Q: What does PBEsol give for Fe3CoS2Se2 (Pm, No. 6) (-3% uniaxial strain along [100], other dimensions held)?
A: The mean nearest-neighbour distance is 2.186 Å, the smallest first-neighbour distance of cobalt is 2.183 Å and the longest Co bond length in the first coordination shell is 2.534 Å.

Q: What does SevenNet-l3i5 (machine-learned potential) give for KCaZrBiO6 (F-43m, No. 216)?
A: The heat of formation is -2.10 eV per atom.

Task: estimate the r2SCAN result for TiSiC2 (P3m1) (+2% biaxial strain in the (0001) plane, other dimensions held) (remark: doubtful).
Answer: m_e* 0.94 m_e

Task: estimate the r2SCAN+D3(BJ) result for β-quartz GeO2 (P6222, No. 180) (remark: without LO-TO splitting).
Answer: highest-frequency Γ mode without LO–TO splitting 1052 cm-1
When GeO2 (rutile-type, P42/mnm) is measured, the highest zone-centre phonon is 873 cm⁻¹ (300 K, micro-Raman spectroscopy).

Task: estimate the PBE+D3(BJ) result for CsRbSnI6 (F-43m) (remark: doubtful).
Answer: G_VRH 4.20 GPa, Hill Young's modulus E_H 11.36 GPa, elastic stiffness constant C11 14.51 GPa, elastic stiffness constant C12 11.90 GPa, elastic stiffness constant C44 8.70 GPa and Poisson's ratio (Voigt–Reuss–Hill average) 0.352

Q: What does HSE06@PBE give for cubic LaAlO3 (Pm-3m, No. 221) (-1.5% uniaxial strain along [110])?
A: The calculated bandgap is 4.97 eV.
In experiments on unstrained LaAlO3 (R-3c), the band gap is 5.6 eV (single crystal, optical measurement).

Q: What does PBEsol give for 4H-ZnS?
A: The orientationally averaged effective hole mass (harmonic average) is 0.391 m_e.
When ZnS (phase not stated) is measured, the hole mass is 0.59 m_e.

Q: What does HSE06@PBE give for Rb2LiMoF6 (Fm-3m, No. 225)?
A: The max. atomic spin moment m_s is 2.443 μ_B.